Calculated properties

[DFT-PBEsol] Y2TeSe (P4mm), on the lattice of In2TeSe: room-temperature resistivity = 67.3 μΩ cm
[DFT (r2SCAN)] V4W2C5Si (P3m1, no. 156): room-temperature resistivity = 143.3 μΩ cm
[DFT-PBEsol] cubic ZrN, under biaxial strain of +0.8% in the (110) plane: room-temperature resistivity = 11.8 μΩ cm [experimental value: unstrained ZrN (rock-salt, Fm-3m): resistivity = 13.6 μΩ cm (bulk, approximate)]
[DFT-PBEsol] AlTaZr (Imma, no. 74): room-temperature resistivity = 56.5 μΩ cm
[DFT (r2SCAN)] TiTaC (Cm, no. 8): room-temperature resistivity = 126.2 μΩ cm
[DFT (r2SCAN)] Al3Ag2Ba (P6/mmm, no. 191): room-temperature resistivity = 16.5 μΩ cm
[DFT-PBEsol] W2PtCoP4 (P-3m1, no. 164): room-temperature resistivity = 37.5 μΩ cm
[DFT-PBEsol] WAl (P4/nmm): room-temperature resistivity = 15.0 μΩ cm
[DFT-PBEsol] Zn2TiSb (I-4m2, no. 119), with the lattice vectors of ZrZn2Sb: room-temperature resistivity = 34.9 μΩ cm
[DFT (r2SCAN)] ZnPtRhHf (I-4m2, no. 119): room-temperature resistivity = 8.9 μΩ cm
[DFT (r2SCAN)] Ti5TaC6 (P-3m1, no. 164): room-temperature resistivity = 19.6 μΩ cm
[DFT (r2SCAN)] CoPtO2 delafossite, +0.75% [0001]/[11-20] shear strain: room-temperature resistivity = 3.4 μΩ cm [experimental value: unstrained CoPtO2 (delafossite 3R, R-3m): resistivity = 1.8 μΩ cm (single crystal, in the basal plane, 295 K, electrical transport)]
[DFT (r2SCAN)] CuNiP (F-43m): room-temperature resistivity = 8.0 μΩ cm
[DFT (r2SCAN)] ScCaTeSe (R3m, no. 160), with the lattice vectors of CaYTeSe: room-temperature resistivity = 62.6 μΩ cm
[DFT-PBEsol] Sc2Y (I4/mmm): room-temperature resistivity = 50.8 μΩ cm
[DFT-PBEsol] Ir2Pt (P-3m1, no. 164): room-temperature resistivity = 7.3 μΩ cm
[DFT (r2SCAN)] Al2Cu2RhPtTi2 (P-4m2, no. 115): room-temperature resistivity = 68.8 μΩ cm
[DFT-PBEsol] Ga3CuSr2 (P-6m2, no. 187): room-temperature resistivity = 38.3 μΩ cm
[DFT-PBEsol] Sc2CuPd (Fm-3m): room-temperature resistivity = 17.1 μΩ cm
[DFT (r2SCAN)] ordered Ta0.75Nb0.25 (Fm-3m, no. 225): room-temperature resistivity = 15.8 μΩ cm
[DFT (r2SCAN)] MoWTa2As4 (Amm2, no. 38): room-temperature resistivity = 20.9 μΩ cm
[DFT-PBEsol] Ti2S (P-3m1, no. 164), with the lattice vectors of Zr2S (remark: doubtful): room-temperature resistivity = 108.5 μΩ cm [experimental value: unstrained Ti2S (Pnnm): resistivity = 300 μΩ cm (293 K)]
[DFT-PBEsol] Y2NiPtC (P4/mmm): room-temperature resistivity = 26.3 μΩ cm
[DFT (r2SCAN)] GaCu2CaSi (I4mm, no. 107): room-temperature resistivity = 14.1 μΩ cm